First-principles data

We ran LDA on a (10-14)-oriented surface of Hf₃VB₈ (space group P6/mmm) and found that its specific surface energy is 3.18 J m-2.

We ran r2SCAN on a (110)-oriented surface of Sr₃CaB₈O₁₆ (space group P-1) and found that its specific surface energy is 0.62 J m-2.

We ran r2SCAN on a (110)-oriented surface of Tm₃As₂S₃ (space group I4/mmm) and found that its workfunction is 3.37 eV.

We ran r2SCAN on a (201)-oriented surface of olivine-type Mn₂GeTe₄ and found that its specific surface energy is 0.36 J m-2.

When a (301)-oriented surface of tetragonal Mo₅Si₃ (space group I4/mcm) is calculated with r2SCAN, the specific surface energy is 2.64 J m-2.

When Sr2AgCu2V3O12 (space group I41/a) is calculated with r²SCAN+U (remark: the magnetic order is undecided), the max. atomic moment is 0.73 Bohr magnetons, the volume magnetization μ0M is 0.00 T and the ferromagnetic stabilization energy relative to the lowest competing magnetic order is 0.0 meV per magnetic atom.

When ordered Ga₀.₂Al₀.₈ (space group P-3m1) is calculated with G0W0 from r²SCAN, the τe at 2 eV (G₀W₀) is 13.9 fs, the G₀W₀ IMFP for 2 eV electrons is 17.2 nm, the G₀W₀ IMFP for 5 eV electrons is 3.7 nm, the hot-hole lifetime at 2 eV (G0W0) is 10.9 fs and the hole IMFP at 2 eV (G0W0) is 13.3 nm.

We ran HSE06, on the structure from r²SCAN+rVV10 on MnRhZr₂Te₂ (space group P-4m2) and found that its optical dielectric constant ε∞ calculated with HSE06 is 17.80.

When Se₂S (space group P2/c) (temperature: 600, bands: hse06, carriers: holes, doping: 19) is calculated with r²SCAN's bands fitted to HSE06's (with spin-orbit coupling), the E_CBM − E_VBM of the bands used (HSE06+SOC) is 1.66 eV.

When LiPtO(AsO₄) (space group P-1) is calculated with r2SCAN, the G-modulus is 44 GPa and the Young's modulus is 113 GPa.

When Mg₂In₄Se₃S₅ (space group Cm) is calculated with ensemble Monte Carlo (on r²SCAN's valleys corrected by HSE06), the maximum of the electron velocity–field curve is 1.16 10⁷ cm/s, the field strength at which the electron drift velocity rises to 90% of its maximum is 120 kV/cm, the electron mobility parallel to the electric field (Monte Carlo) is 130 cm2/V·s, the average electron energy at 100 kV/cm is 0.089 eV, the mean electron velocity over the first 50 nm of travel (E = 100 kV/cm) is 0.88 10⁷ cm/s and the v_drift (electrons, F = 100 kV/cm) is 0.93 10⁷ cm/s.

When Zr₂ZnSi₂As₂ (space group P-4m2) (spin-orbit: if heavy) is calculated with r2SCAN, the electrical resistivity of a square nanowire 8 nm wide at 300 K (r2SCAN, with any SOC correction) is 48.9 micro-ohm cm.

When YCu₂Zn (space group P6₃/mmc) is calculated with r2SCAN, the total magnetic moment per atom is 0.00 Bohr magnetons per atom.

When a (001)-oriented surface of TiO₂-B is calculated with r2SCAN, the VBM depth below vacuum is 7.21 eV. When TiO2 (P42/mnm) is measured, the ionisation energy is 7.36 eV (single crystal, (001) face, photoelectron spectroscopy).

We ran r2SCAN on Sc₃Al₈Ge (space group C2/m) and found that its r2SCAN resistivity of a square wire of width 8 nm at 300 K is 27.1 micro-ohm cm.

We ran r2SCAN on a (111)-oriented surface of LiBa₄Ge₂ON₅ (space group P-1) and found that its VBM depth below vacuum is 2.22 eV.